Crystal; Space group; System; Theory; Remark; ΔHf [eV atom⁻¹]; experimental value
GdY2Fe9; R3m; -; GGA-PBE; -; -0.04; -
HfTiGe2Si2; F222; -; GGA-PBE; -; -0.44; -
MoW₂NbSi₈; Cmmm; -; GGA-PBE; doubtful: it includes the strain energy of another functional's geometry; -0.39; -
SnO2; P3121; -; GGA-PBE; -; -1.31; SnO2 (tetragonal, P42/mnm): formation enthalpy -580.7 kJ/mol, or -2.006 eV/atom (298 K)
Th2S3-type Ti2O3; Pnma; -; SCAN; doubtful: it includes the strain energy of another functional's geometry; -3.24; Ti2O3 (β, R-3c): formation enthalpy -1520.9 kJ/mol (298 K)
Ni4InSb; P-6m2; -; GGA-PBE; doubtful: it includes the strain energy of another functional's geometry; -0.05; -
wurtzite gallium monoarsenide; -; -; GGA-PBE; doubtful: it includes the strain energy of another functional's geometry; -0.32; GaAs (F-43m): formation enthalpy -17 kcal/mol (298 K)
Sc₂CO; R3̄m; -; DFT-LDA; doubtful: it includes the strain energy of another functional's geometry; -2.13; -
β-brass (ZnCu); -; -; MACE-MPA-0 (machine-learned potential); -; -0.09; formation enthalpy -23.9 kJ/mol
GaAl₃Eu; I4mm; -; GGA-PBE; -; -0.37; -
Ta3Nb2C5; Cm; -; PW91; doubtful: it includes the strain energy of another functional's geometry; -0.24; -
Ti₂Hf₂CN₃; R3̄m; -; GGA-PBE; -; -1.53; -
Sn₄Si₇Ge; Cm; -; GGA-PBEsol; -; 0.11; -
PtBa₂H₆; Cmce; -; GGA-PBE; doubtful: it includes the strain energy of another functional's geometry; -0.56; -
Ga₂NiLa; Cmmm; -; GGA-PBE; -; -0.63; -
ordered In₀.₆Al₀.₄P; R3m; -; PET-OMAD-S (machine-learned potential); -; -0.33; -
ordered In₀.₅Ga₀.₅S; P6₃mc; -; r²SCAN; doubtful: it includes the strain energy of another functional's geometry; -0.72; -
SnSi₂Ge₃C₆; Cm; -; PET-OMAD-S (machine-learned potential); -; 0.28; -
Hf2ZrTi2N5; Imm2; -; GGA-PBEsol; doubtful: it includes the strain energy of another functional's geometry; -1.87; -
ScY₂Sb₃; Immm; -; GGA-PBE; -; -1.08; -
In3Al3SbP2As3; P31m; -; GGA-PBE; doubtful: it includes the strain energy of another functional's geometry; -0.31; -
hafnium chloronitride; Pmmn; -; optB88-vdW; -; -2.19; -
rubidium dihydrogen orthophosphate; P2₁/m; -; GGA-PBEsol; doubtful: it includes the strain energy of another functional's geometry; -1.91; RbH2PO4 (I-42d): formation enthalpy -1569.7 kJ/mol (298 K)
GeCSi10; Cm; -; DFT-LDA; doubtful: it includes the strain energy of another functional's geometry; 0.15; -
Fe₁₄NiCoN₄; I4/mmm; -; PET-OMat-S (machine-learned potential); -; -0.06; -
Zr₂Cu; I4/mmm; -; r²SCAN; -; -0.14; formation enthalpy -32.85 kJ/mol (high-temperature calorimetry)
Ga₂In₂AsN₃; Fmm2; -; SevenNet-0 (machine-learned potential); -; 0.00; -
ordered Zn₀.₇₅Cd₀.₂₅Te₀.₂₅Se₀.₅S₀.₂₅; Cm; -; r²SCAN; -; -0.74; -
IrCoW; Imma; -; rVV10; doubtful: it includes the strain energy of another functional's geometry; 0.10; -
ordered In₀.₅Ga₀.₅Se; R3m; two-dimensional (2D) nanosheet, layer number N = 1; PBE+D3(BJ); -; -0.42; -
HfLi₃Na₅O₆; R3; -; SevenNet-0 (machine-learned potential); -; -1.94; -
ordered Zn₀.₂₅Cd₀.₇₅As₂; C222; -; PET-OMat-S (machine-learned potential); -; -0.06; -